Computed values

## PtS2 (C2/m)
rev-vdW-DF2 results
volume: 19 Å³ per atom
measured: PtS2 (P-3m1): volume 18.26 Å³/atom (diffraction)

## manganese vanadium selenide MnV3Se8 (P-3m1, #164)
rVV10 results
volume: 21 Å³ per atom

## HfZrW4 (F-43m)
r2SCAN meta-GGA results
volume: 18 Å³ per atom

## CuFr5O2Te (P4/mmm, #123), (110) in-plane biaxial strain of -1%
HISS results
volume: 39 Å³ per atom

## CaZn intermetallic (Pm-3m, #221)
DFT (PBEsol) results
volume: 24 Å³ per atom

## HgBe2SSe2 (P3m1)
Hartree-Fock results
volume: 21 Å³ per atom

## AgTe2S (Cm, #8)
HISS results
volume: 27 Å³ per atom

## RbK2LaBr6 (R3)
N12 results
volume: 42 Å³ per atom